Simulation summary

* Ge₅STe₄ [Cm, monoclinic]: DFT (LDA) average volume per atom 24.0 Å³ per atom
* Ba3TiNb2O9 [P-3m1]: SevenNet-l3i5 (machine-learned potential) average volume per atom 14.0 Å³ per atom
* Hf₃TiC₂N₂ [P4mm, tetragonal]: PET-OMAD-S (machine-learned potential) average volume per atom 11.4 Å³ per atom
* orthorhombic NiGe: SevenNet-l3i5 (machine-learned potential) average volume per atom 13.6 Å³ per atom; vs lab value: volume 13.40 Å³/atom (diffraction)